First-principles data

formula	symmetry	system	experiment	functional	remark	result
SnZnIr (111) surface	F-43m	-	-	PET-MAD (on structures that it relaxed, not DFT)	-	energy barrier for dissociating gaseous H$_2$O on the surface from a machine learning force field (MLFF), with structures optimised by the same model 0.31 eV; H$_2$O dissociation barrier from the adsorbed state, with energies and relaxed structures from a machine-learned interatomic potential 0.65 eV
AlRu$_2$Y$_2$ (11-1) surface	C2/c	-	-	RPBE	-	energy of hydrogen adsorption with the revised Perdew–Burke–Ernzerhof (RPBE) functional -0.62 eV
RuCaF$_6$	R-3	-	-	r2SCAN	the magnetic order is undecided	maximum on-site magnetic moment 1.19 μ_B; saturation magnetic polarisation J$_s$ 0.19 T; energy change from FM to the most stable non-FM ordering 0.0 meV per magnetic atom
RbAs4O6Br	P6/mmm	-	-	HSE06	-	calculated minimum direct energy gap 4.47 eV
CaCs$_3$Cl$_5$	I4/mcm	-	-	r2SCAN	-	crystallographic density D$_x$ 3.03 g/cc; signed distance to the hull of all other phases (positive above) 92 meV/atom; cohesive energy 3.55 eV per atom
Sn$_4$Cu$_4$Tm$_3$	C2/m	-	-	r2SCAN	-	crystallographic density D$_x$ 9.35 g/cc; signed distance to the hull of all other phases (positive above) 22 meV/atom; density of states at the Fermi level 0.22 per eV per atom
CaO$_2$	C2/c	-	-	a hybrid's calculation of manganese's light (HSE06 ΔSCF on r²SCAN+U's structure, scaled to measurement)	-	Mn²⁺ emission energy 1.47 eV
Ga$_2$CdSe$_2$S$_2$ (100) surface	P2$_1$	-	-	HSE06, with the vacuum from r²SCAN+rVV10	-	HSE06 ionization potential of the most stable surface 7.34 eV; HSE06 electron affinity 4.46 eV
rocksalt NbC	-	-	density 7.82 g/cm³ (cubic, theoretical (fully dense)), cohesive energy 1570 kJ/mol (B1)	r²SCAN+rVV10	-	crystallographic density D$_x$ 7.78 g/cc; signed distance to the hull of all other phases (positive above) -5 meV/atom; cohesive energy 7.91 eV per atom; density of states at the Fermi level 0.35 per eV per atom
CaFeO3	Imma	-	-	r²SCAN+U	-	enthalpy of formation -2.2 eV per atom
D022 Ni$_3$Mo (112) surface	-	-	-	PET-MAD, on structures that it relaxed and DFT didn't	on (112), nearest to Mo and Ni	energy barrier for dissociating gaseous N$_2$ on the surface from a machine learning force field (MLFF), with structures optimised by the same model 0.43 eV; N$_2$ dissociation barrier from the adsorbed state, with energies and relaxed structures from a machine-learned interatomic potential 0.99 eV; E$_{TS}$ for N$_2$ dissociation (relaxed and evaluated with an ML potential) 0.43 eV
CuBaP (10-12) surface	P6$_3$/mmc	-	-	r2SCAN	-	vacuum work function 2.6 eV
BiLi$_2$K (100) surface	Fm-3m	-	-	HSE06, with the vacuum from r²SCAN+rVV10	-	HSE06 ionization potential of the most stable surface 2.30 eV; HSE06 electron affinity 0.49 eV
SnCsBr$_2$Cl	Pnma	gap: HSE06	-	the Bethe-Salpeter equation (on r²SCAN's bands)	-	BSE-calculated electron–hole binding energy of the lowest-lying spin-singlet exciton 0.618 eV; splitting between the lowest singlet and the lowest bright exciton 102 meV; first bright exciton's total oscillator strength 0.42 per nm³; f$_{osc}$ (first bright exciton, optimal polarization) 1.3 per nm³; singlet–triplet energy gap ΔE$_{ST}$ 567.7 meV
ThPbF$_6$	P-6m2	-	-	HSE06	-	calculated minimum direct energy gap 5.91 eV
FeWP	Pnma	-	-	r2SCAN	-	enthalpy of formation -0.3 eV per atom